DFT results

| Compound | Space group | Case | experimental value | Theory | Remark | Volume [Å³ per atom] |
|---|---|---|---|---|---|---|
| Li2TaVSe6 | R3 | - | - | GGA-PBEsol | - | 20.3 |
| chalcopyrite lithium indium ditelluride | - | - | - | r2SCAN meta-GGA | - | 33.4 |
| Pb2SSe | R-3m | +3% biaxial strain in the (0001) plane | - | GGA-PBEsol | - | 27.7 |
| Cu₂H₂OS | Pm | uniaxial [010] strain of -2.4% | - | PET-OMat-S+D3(BJ) (machine-learned potential) | doubtful: it relaxed to a cell whose proportions differ from the given one's by over 8% | 10.6 |
| Ga₂ScAlO₆ | R3 | R3 site ordering, fraction of unlike pairs = 75% | - | GGA-PBEsol | - | 9.8 |
| TaVN2 | P-6m2 | - | - | PET-OMat-S (machine-learned potential) | - | 9.8 |
| TaNiSi₂ | Pmn2₁ | - | - | PET-OMat-S (machine-learned potential) | - | 13.4 |
| MgZnO₂ | R3m | -1% (101̄0) biaxial strain | - | rigid-ion Morse (force field) | - | 11.8 |
| As₄S₃Te₃ | C2/m | at 3 gigapascals | - | PBE+D3(BJ) | - | 22.6 |
| lead niobate | R3 | -0.5% (0001) biaxial strain | unstrained PbNb2O6 (R3m): volume 13.62 Å³/atom (diffraction) | GGA-PBE | - | 14.2 |
| ScNi₅ | P6/mmm | - | volume 12.34 Å³/atom (diffraction) | RPBE | - | 13.3 |
| Ba₂RuNbO₆ | P4/mmm | at 1.5 gigapascals | - | PET-OMat-S (machine-learned potential) | - | 13.7 |
| PtPdSi | F4̄3m | - | - | GGA-PBE | - | 15.7 |
| MgRuSb₂ | R3m | - | - | PET-OMat-S (machine-learned potential) | doubtful: it relaxed to a cell whose proportions differ from the given one's by over 8% | 24.5 |
| PbBiSbTe₄ | I4̄m2 | - | - | vdW-DF-C09 | - | 35.4 |
| SnGeSi₂O₈ | R3m | - | - | MACE-MPA-0 (machine-learned potential) | - | 20.9 |
| Zr₂N₂S | Immm | - | Zr2N2S (P-3m1): volume 14.43 Å³/atom (diffraction) | SevenNet-l3i5 (machine-learned potential) | - | 17.5 |
| TiGeSi | C2/c | +0.8% biaxial strain in the (001) plane | - | GGA-PBEsol | - | 14.9 |
| karrooite (MgTi2O5) | Cmcm | - | volume 11.37 Å³/atom (diffraction) | GFN1-xTB (tight binding) | - | 9.9 |
| hcp metallic silver | P6₃/mmc | - | volume 17.81 Å³/atom (diffraction) | r2SCAN meta-GGA | - | 17.4 |
| CuGaAsCl | R3m | - | - | PBE+D3(BJ) | - | 23.3 |
| NaAgH₂O₂ | Pm | - | - | GGA-PBE | - | 11.5 |
| klockmannite cupric selenide | P6₃/mmc | +0.75% (0001) biaxial strain | unstrained CuSe (P63/mmc): volume 19.31 Å³/atom (diffraction) | GGA-PBE | - | 20.8 |
| Sn3Si3P8 | P-6 | at 1 GPa | - | GGA-PBEsol | - | 24.2 |